Calculated properties

rSCAN predicts that tetragonal LaLuAl$_2$O$_6$ (P4/mmm) (at 3 gigapascals) (remark: doubtful) has a hole mass (harmonic mean over directions) of 0.890 m_e.
PBEsol predicts that NiAs3 (Im-3) (on the lattice of NiP3) has a mean distance to the nearest neighbour of 2.203 Å and a mean distance from the As site to its 4 nearest neighbours of 2.290 Å.
r2SCAN predicts that hexagonal WTiSi$_2$ (P$\bar{6}$m2) has a density of states within about 0.2 eV of the Fermi level of 0.439 states/eV per atom and a mean Fermi velocity of 4.639 10⁵ m/s.
PBEsol predicts that monoclinic Pb$_6$SSe$_2$Te$_3$ (C2/m) ((001) in-plane biaxial strain of +1.2%) has an energy relative to the unstrained cell of 1.822 meV/atom and a mean in-plane stress, positive in tension of 0.805 GPa.
r2SCAN+rVV10 gives cubic Au (gold) (Im$\bar{3}$m) (remark: doubtful) a density of states within about 0.2 eV of the Fermi level of 0.271 states/eV per atom.
PBE+D3(BJ) gives hexagonal WSTe (P$\bar{6}$m2) ((0001) in-plane biaxial strain of -1.2%) a lowest optical phonon at the zone centre (negative if imaginary) of 29.93 cm⁻¹.
PBE+U predicts that K3ScV2O8 (P-3m1) has a magnetic moment of 0.00 μB/atom.
PBE+U gives a 2D form of VS$_2$ (vanadium disulfide) (under an in-plane biaxial strain of +1%) a magnetic moment of 0.33 μB/atom.
PBE+D3(BJ) gives monoclinic NbWS$_2$Se$_2$ (Pm) (-0.75% uniaxial deformation along [010]) a density of states within about 0.4 eV of the Fermi level of 0.381 states/eV per atom, an energy relative to the unstrained cell of 0.704 meV/atom and a uniaxial stress, positive in tension of -1.361 GPa.
PBEsol gives trigonal PdNi (P$\bar{3}$m1) a lattice constant a of 2.646 Å, a lattice constant c of 8.401 Å, a density of 10.77 g/cm³, a mean distance to the nearest neighbour of 2.499 Å, a shortest distance from Ni to its first shell of neighbours of 2.402 Å and a longest distance from Ni to its first shell of neighbours of 2.646 Å.
LDA gives trigonal ordered CdS$_{0.75}$Te$_{0.25}$ (P3m1) ((0001) in-plane biaxial strain of -3.6%) a volume of 24.8 Å³/atom.
SevenNet-0 (machine-learned potential) gives monoclinic Ag$_2$CuIn$_3$Sn$_2$ (Pm) (remark: doubtful: it relaxed to a cell whose proportions differ from the given one's by over 8%) a formation energy of 0.02 eV/atom.
PBE gives hcp silver (P6$_3$/mmc) a volume of 17.9 Å³/atom. In the lab, it shows a volume of 17.81 Å³/atom (diffraction).
PBEsol predicts that trigonal ordered Cd$_{0.5}$Hg$_{0.5}$Se$_{0.5}$Te$_{0.5}$ (P3m1) (-1% uniaxial deformation along [0001]) has a lowest optical phonon at the zone centre (negative if imaginary) of 24.80 cm⁻¹.
PBE gives NbTi3Si2Ge2 (Pmmm) (-0.75% uniaxial strain along [001]) a lattice constant a of 3.655 Å, a lattice constant b of 4.608 Å, a lattice constant c of 7.477 Å, a density of 5.774 g/cm³, a mean distance to the nearest neighbour of 2.607 Å and a shortest distance from Ge to its first shell of neighbours of 2.610 Å.
WC predicts that cubic TaMnCoAl (F$\bar{4}$3m) (remark: without LO-TO splitting) has a highest zone-center phonon of 342 cm-1.
vdW-DF gives Ta2O5 (Pmmn) (+1.5% biaxial strain in the (001) plane) a hole mass (harmonic mean over directions) of 2.255 m_e.
r2SCAN predicts that YAgMg (P-62m) has a density of states within about 0.2 eV of the Fermi level of 0.908 states/eV per atom, a shear modulus (Hill average) of 16.89 GPa, a Young's modulus (Hill average) of 45.82 GPa, an elastic constant C11 of 74.78 GPa, an elastic constant C12 of 47.87 GPa and an elastic constant C13 of 40.00 GPa.
r2SCAN+D3(BJ) gives Mo4SSeTe6 (Pm) (+1% uniaxial strain along [010]) (remark: doubtful: the k-points may have missed a band edge, or a crossing of bands) an electron effective mass of 0.76 m_e.
LDA gives hexagonal FeSe$_2$ (iron diselenide) (P6$_3$/mmc) a volume of 17.9 Å³/atom. Measurements on FeSe2 (Pnnm) find a volume of 16.52 Å³/atom (198 K, diffraction).
GFN1-xTB (tight binding) predicts that tetragonal InGa$_2$As$_3$ (I$\bar{4}$m2) has an elastic constant C44 of 26.96 GPa, a Poisson's ratio (Hill average) of 0.332, a Vickers hardness (empirical estimate) of 3.475 GPa, a longitudinal speed of sound in a polycrystal of 4.112 km/s, a transverse speed of sound in a polycrystal of 2.064 km/s and an elastic Debye temperature of 237.1 K.
PET-OMAD-S (machine-learned potential) gives NbW2CN2 (P-6m2) (-1.2% uniaxial strain along [0001]) an energy relative to the unstrained cell of 2.741 meV/atom and a uniaxial stress, positive in tension of -7.255 GPa.
LDA predicts that beta-Ga2Se3 (Cc) has a mean distance from the Se site to its first shell of neighbours of 2.411 Å.
MACE-MPA-0 (machine-learned potential) gives BeZnTe2 (P3m1) a bulk modulus of 55 GPa.
PBEsol gives orthorhombic ReSnS$_2$Te$_2$ (Imm2) a volume of 27.2 Å³/atom.
GFN1-xTB (tight binding) gives orthorhombic ordered Sn$_{0.5}$Ge$_{0.25}$Si$_{0.25}$ (Pmm2) (+1% [001] uniaxial strain, lateral dimensions fixed) an energy relative to the unstrained cell of 0.754 meV/atom and a uniaxial stress, positive in tension of 0.828 GPa.
PBE predicts that tetragonal In$_2$BP$_2$Sb (I4mm) has a density of 4.599 g/cm³, a mean distance to the nearest neighbour of 2.371 Å, a lattice constant a of 3.989 Å, a lattice constant c of 19.25 Å and a mean distance from the B site to its first shell of neighbours of 1.784 Å.
PBEsol predicts that BaH2GeO4 (I-42d) has a volume of 12.5 Å³/atom.
PBE gives InGa2AlO6 (R3) (+0.75% biaxial strain in the (0001) plane) a strain normal to the (0001) plane of -0.515 %.
LDA predicts that trigonal ordered Cd$_{0.5}$Zn$_{0.5}$S$_{0.5}$Se$_{0.5}$ (P3m1) (at 4 gigapascals) has a lowest optical phonon at the zone centre (negative if imaginary) of 35.56 cm⁻¹.
r2SCAN gives orthorhombic BiSbS$_3$ (Immm) (at 4 gigapascals) a density of states within about 0.2 eV of the Fermi level of 0.281 states/eV per atom.
LDA predicts that trigonal TiSiC$_2$ (P3m1) (-2.4% uniaxial deformation along [1$\bar{1}$00]) (remark: doubtful: it includes the strain energy of another functional's geometry) has an energy relative to the unstrained cell of -1.003 meV/atom.